When RhSeSO8 [Cm] is calculated with rev-vdW-DF2, the lattice constant a is 9.010 Å, the lattice constant b is 7.213 Å, the lattice constant c is 4.698 Å, the density is 3.768 g/cm³, the mean distance to the nearest neighbour is 1.626 Å and the β of the conventional cell is 99.22 °.
We ran evGW0@r2SCAN on Ba2GeF8 [C2/m] and found that its calculated smallest direct gap is 9.922 eV.
When Zr3Ir2PdGaAl2 [Amm2] (on the lattice of Ti3Ir2PdGaAl2) is calculated with r²SCAN, the density of states within about 0.2 eV of the Fermi level is 0.280 states/eV per atom.
We ran HSE12s on WC-type ZrSe and found that its density of states within about 0.2 eV of the Fermi level is 0.074 states/eV per atom.
When HfTa₂S₂Se₄ [P3m1] (+4.5% biaxial strain in the (0001) plane) is calculated with rev-vdW-DF2, the volume is 24.3 Å³ per atom.
When Co₂Pt [Cmcm] (-2.4% uniaxial strain along [100]) is calculated with GGA-PBEsol, the energy relative to the unstrained cell is 5.546 meV/atom and the uniaxial stress, positive in tension is -6.088 GPa.
When NaSn₂As₂ [R-3m] (-1.5% uniaxial strain along [1-100]) is calculated with PET-MAD-S 1.6 (machine-learned potential), the volume is 25.4 Å³ per atom. Experiment gives unstrained NaSn2As2 (R-3m) a volume of 25.55 Å³/atom (diffraction).
When ZrW2TiC4 [C2/m] is calculated with LAK, the density of states within about 0.2 eV of the Fermi level is 0.292 states/eV per atom.
When V₂ReS₄Se₂ [P3m1] is calculated with r2SCAN+D3(BJ), the net moment is 0.28 μB per atom.
We ran r2SCAN+rVV10 on SnCdSeTe [P63mc] and found that its density is 5.490 g/cm³, its mean distance to the nearest neighbour is 2.754 Å, its lattice constant a is 4.256 Å, its lattice constant c is 16.88 Å and its mean distance from the Cd site to its 3 nearest neighbours is 2.585 Å.
When As₂SeTe₂ [R-3m] is calculated with r2SCAN+rVV10, the hole mass (harmonic mean over directions) is 0.253 m_e, the shear modulus (Hill average) is 23.44 GPa, the Young's modulus (Hill average) is 57.74 GPa, the elastic constant C11 is 106.1 GPa and the elastic constant C12 is 22.22 GPa.
When Sr₂Pd₄As₃ [I-4m2] is calculated with SevenNet-l3i5 (machine-learned potential), the volume is 21.5 Å³ per atom.